compound	symmetry	case	method	remark	atomic volume [Å³ per atom]	experiment
orthorhombic In4GaP4As	Imm2, No. 44	-	PET-MAD-S 1.6 (machine-learned potential)	-	25.1	-
orthorhombic NbRuNiCu	Pmmm, No. 47	-	optB88-vdW	-	13.6	-
trigonal NaScCdCl6	P3, No. 143	-	BLYP	-	24.2	-
CaTaNO2	I4/mcm	-	mBEEF	-	12.2	-
orthorhombic PtZn3	Pmm2, No. 25	-	PET-OMAD-S (machine-learned potential)	-	13.9	-
tetragonal CdAs2	I4_122, No. 98	-	DFT-PBEsol	-	24.7	-
fluorite-type PtAl2	Fm-3m, No. 225	-	DFT-PBEsol	-	17.1	volume 17.20 Å³/atom (diffraction)
orthorhombic MoCu3	Pmmm, No. 47	-	PET-OMat-S (machine-learned potential)	-	12.9	-
rhombohedral CsAcTeSe	R3m, No. 160	-	PET-MAD-S 1.6 (machine-learned potential)	-	41.8	-
trigonal RbAg3Te2	P-3m1, No. 164	(0001) in-plane biaxial strain of +0.8%	DFT (LDA)	doubtful: it relaxed to a cell whose proportions differ from the given one's by over 8%	31.1	unstrained RbAg3Te2 (C2/m): volume 28.47 Å³/atom (diffraction)
tetragonal Nb3Ni2	I4/mmm, No. 139	-	DFT-PBEsol	-	14.6	-
triclinic Ga4AlAs4N	P1, No. 1	-	DFT-r2SCAN	-	19.8	-
R-Nb2O5	C2/m	-	rVV10	-	14.4	volume 14.64 Å³/atom (diffraction)
tetragonal Ta5Pt2	I4/mmm, No. 139	-	EAM (force field)	doubtful: it relaxed to a cell whose proportions differ from the given one's by over 8%	17.5	-
trigonal Sc2AlF9	P-3m1, No. 164	(0001) in-plane biaxial strain of -2.4%	DFT-PBEsol	-	14.4	-
tetragonal Ti4AlAg3	I4/mmm, No. 139	-	EAM (force field)	-	17.7	-